| compound | symmetry | method | calculated band gap [eV] | measured |
|---|---|---|---|---|
| BiRhTe | P2$_{1}$3, no. 198 | HSE06 | 0.38 | - |
| Be(OH)F | C2, no. 5 | r2SCAN | 6.08 | - |
| Pt$_{2}$TeBr$_{2}$ | I-4m2, no. 119 | HSE06 | 2.07 | - |
| K$_{2}$PdBr$_{3}$F | Amm2, no. 38 | an optimally tuned hybrid with spin-orbit coupling | 4.18 | - |
| Zn$_{5}$Te$_{4}$I$_{2}$ | P-4m2, no. 115 | HSE06 | 2.45 | - |
| sodium hydride | F-43m, no. 216 | r2SCAN | 4.05 | - |
| KLiZnS$_{2}$ | I-4m2, no. 119 | evGW0 | 4.60 | - |
| monoclinic ZrO2 | P21/c | HSE06 | 5.17 | band gap 5.83 eV (monoclinic, direct) |
| Tl$_{2}$AsF$_{5}$ | Fmm2, no. 42 | G0W0 with spin-orbit coupling | 5.60 | - |
| gamma-diindium trisulfide | P-3m1, no. 164 | optB86b-vdW | 0.51 | In2S3 (γ, P-3m1): optical gap 1.44 eV (300 K, Sb-doped, absorption) |
| barium diazide | P2$_{1}$/m, no. 11 | HSE06 | 5.09 | - |
| Na$_{2}$CuP | Cmcm, no. 63 | HSE06 | 1.32 | - |
| KNa$_{7}$Be$_{4}$I$_{16}$ | P-1, no. 2 | HSE06 | 5.03 | - |
| TiW$_{2}$Re | Fm-3m, no. 225 | PBE | 0.00 | - |
| NaScTi2O6 | Pc | r2SCAN | 3.16 | - |
| LuMoC$_{2}$ | P6$_{3}$/mmc, no. 194 | r2SCAN | 0.00 | - |
| Pt$_{2}$ZnIn$_{2}$Sn | P-4m2, no. 115 | r2SCAN | 0.00 | - |
| Rb$_{2}$GeIBr$_{3}$ | Cm, no. 8 | HSE06 | 1.71 | - |
| CuSi$_{4}$P$_{3}$ | R3m, no. 160 | HSE06 | 0.15 | - |
| sodium iodate | R3c, no. 161 | HSE06 | 3.96 | - |
| strontium monouranate | R-3m, no. 166 | HSE06 | 3.58 | - |
| boron monosulfide | Pnnm, no. 58 | r2SCAN+rVV10 | 1.92 | BS (rhombohedral layered r-BS, R-3m): band gap 3.1 eV (powder, 300 K, UV-visible absorption spectroscopy) |
| Na2TlBi | Fm-3m | r2SCAN+rVV10 | 0.36 | - |
| BiSeCl | Pnma | HSE06 | 2.53 | - |
| delafossite AgScO$_{2}$ | R-3m, no. 166 | HSE06 | 3.51 | optical gap 3.8 eV (powder, diffuse reflectance) |
| BaLaF$_{5}$ | Cm, no. 8 | HSE06 | 9.06 | - |
| LiCoO2 | P63/mmc | r2SCAN+U | 2.77 | - |
| LaZnSbO | P4/nmm | HSE06 | 0.57 | - |
| SrCu$_{2}$As$_{4}$ | I4/mmm, no. 139 | HSE06 | 0.00 | - |
| Cs$_{2}$LiPdI$_{5}$ | P4/mmm, no. 123 | r2SCAN+rVV10 | 1.04 | - |
| Ca$_{3}$SbAs | R-3, no. 148 | G0W0 with spin-orbit coupling | 2.14 | - |
| SrLaON | I41md | GW (G0W0@r2SCAN) | 1.89 | - |